With HSE06, we obtain for Cd₃Zn₃S₂Te₄ in P3m1 (strained +3.38% in shear between [11̄00] and [0001]) a calculated E_g (direct) of 0.912 eV, an elastic strain energy of 1.633 meV/atom and a shearing stress of 0.536 GPa.

With PET-OMat-S (machine-learned potential), we obtain for intermetallic VPd₂Ag in P4/mmm an average volume per atom of 15 A^3/atom.

Calculations on YAgSe2 in P3m1 with PBEsol yield a single-crystal elastic constant C13 of 46.82 GPa, a single-crystal elastic constant C33 of 87.79 GPa, a single-crystal elastic constant C44 of 8.53 GPa, a Poisson's ratio ν_H in the Hill approximation of 0.385, an aggregate compressional wave velocity V_P of 3.782 km/s and a polycrystalline shear wave velocity of 1.635 km/s.

Calculations on NaIn₂Cl₃ (sodium indium chloride) in C2/m with HSE06 yield a calculated energy gap of 2.1 eV.

Calculations on TiSi3C4 in Amm2 (+2% biaxial strain in the (001) plane) with mBEEF yield a calculated E_g (direct) of 2.107 eV.

With PET-OMAD-S (machine-learned potential), we obtain for AlBNAs in R3m ((112̄0) biaxial strain, ε = -1%) an average volume per atom of 12 A^3/atom.

Calculations on intermetallic CoCuAl₂ in Pmc2₁ with PET-OMat-S (machine-learned potential) yield a formation energy from the elements of -0.3 eV atom⁻¹.

With B1WC, we obtain for FePS in P2₁/c a calculated energy gap of 1.4 eV. In the lab, it shows a band gap of 0.25 eV (arsenopyrite type, ceramic, thermal gap, from data above 500 K, resistivity versus temperature).

Calculations on ZrMoSeTe₃ in P3m1 with r2SCAN+rVV10 yield an a of 3.677 Å, a lattice constant c of 13.83 Å, a density ρ of 6.652 g/cm^3 and a mean nearest-neighbor separation of 2.746 Å.

Calculations on Rb₂SBr₄I₂ in C2/m with HSE06 yield a calculated energy gap of 1.6 eV.

With SevenNet-0+D3(BJ) (machine-learned potential), we obtain for scheelite-type lutetium orthovanadate in I4₁/a an average volume per atom of 11 A^3/atom. In experiments on LuVO4 (I41/amd), the volume is 12.80 Å³/atom (298 K, diffraction).

Calculations on intermetallic ZrNiAl in P6₃/mmc with PBEsol yield an electronic DOS in a window of about ±0.2 eV centered on the Fermi energy of 0.530 states/eV per atom, a Hill shear modulus of 37.38 GPa, a Hill Young's modulus E_H of 103.2 GPa, a single-crystal elastic constant C11 of 196.3 GPa, a single-crystal elastic constant C12 of 173.7 GPa and a single-crystal elastic constant C13 of 73.08 GPa.

With r2SCAN, we obtain for BeZnS₂ (beryllium zinc sulfide) in R3m ((0001) biaxial strain, ε = -1.6%) an out-of-plane strain ε_⊥ for the (0001) orientation of 0.833 %.

Calculations on intermetallic MgZr₃ in I4/mmm with r2SCAN yield a softest optical mode frequency at q = 0 (negative if unstable) of 104.8 cm⁻¹, a ρ_ph(300 K) in the ab plane of 67.72 μΩ·cm, a phonon-limited resistivity along the c axis at 300 K of 66.61 μΩ·cm, an e-ph coupling constant of 0.296 and an electron mean free path at 300 K of 4.479 nm.

With PBEsol, we obtain for intermetallic Mg₄PdAl in I422 an electronic DOS in a window of about ±0.2 eV centered on the Fermi energy of 0.323 states/eV per atom, a Drude ħω_p (rms average over x, y and z) of 5.842 eV, a basal-plane Drude plasma energy ħω_p of 5.949 eV, an unscreened plasma frequency along c of 5.623 eV, a direction-averaged ρλ of 13.49 10⁻¹⁶ Ω m² and a ρλ figure of merit for basal-plane transport of 12.98 10⁻¹⁶ Ω m².

With PBEsol, we obtain for Al₂NP in P3m1 a softest optical mode frequency at q = 0 (negative if unstable) of 74.89 cm⁻¹.

With mTASK, we obtain for w-boron nitride a calculated energy gap of 6.6 eV. In experiments on BN (hexagonal, P63/mmc), the band gap is 5.9 eV.

With rigid-ion Morse (force field), we obtain for Ti3SnO8 in C222 an average volume per atom of 12 A^3/atom.

With r2SCAN, we obtain for HgCd₂S₂Se in Imm2 a bulk modulus B_0 of 57 GPa.

With MACE-MPA-0 (machine-learned potential), we obtain for intermetallic ZrTiPd in P4/nmm (remark: without LO-TO splitting) a highest-frequency Γ mode without LO–TO splitting of 272 cm⁻¹.

Calculations on intermetallic MgPt₂Zn₂Ga₂ in R3̄m with r2SCAN yield a formation energy from the elements of -0.6 eV atom⁻¹.

Calculations on PtMnS4 in P2/m with r2SCAN+rVV10 (remark: not the ground state) yield a softest optical mode frequency at q = 0 (negative if unstable) of 123.8 cm⁻¹.

Calculations on intermetallic Y₂ScZn in P4mm with r2SCAN yield an a of 3.467 Å, a lattice constant c of 8.639 Å, a density ρ of 4.607 g/cm^3 and a mean nearest-neighbor separation of 3.072 Å.

Calculations on intermetallic ZrAgZn₂ in F4̄3m with PBEsol yield a formation energy from the elements of -0.2 eV atom⁻¹.

With PBEsol, we obtain for intermetallic LaYMgAl in Imm2 an electronic DOS in a window of about ±0.4 eV centered on the Fermi energy of 0.711 states/eV per atom and a highest Γ-point phonon frequency of the simulation cell of 229.6 cm⁻¹.

Calculations on CsInBr₃ (cesium indium bromide) in Imm2 with PBEsol yield an effective mass of electrons of 1.13 m_e.

With Hartree-Fock, we obtain for KHS in P21/m (+2.4% biaxial strain in the (001) plane) a calculated E_g (direct) of 10.69 eV.

Calculations on SrMg3La2 in P4/mmm with r2SCAN yield an average volume per atom of 33 A^3/atom.

Calculations on TiPdSi (titanium palladium silicide) in P6̄2m with PBEsol yield a softest optical mode frequency at q = 0 (negative if unstable) of 106.1 cm⁻¹.

With MACE-MPA-0 (machine-learned potential), we obtain for Co2GaGe in Fm-3m (remark: without LO-TO splitting) a highest-frequency Γ mode without LO–TO splitting of 209 cm⁻¹.

Calculations on InGa₂Al₃P₆ (indium gallium aluminum phosphide) in P3m1 with PET-OMAD-S (machine-learned potential) yield a softest optical mode frequency at q = 0 (negative if unstable) of 39.92 cm⁻¹.

With LDA, we obtain for VTaCSe₂ in P3m1 an electronic DOS in a window of about ±0.2 eV centered on the Fermi energy of 0.226 states/eV per atom.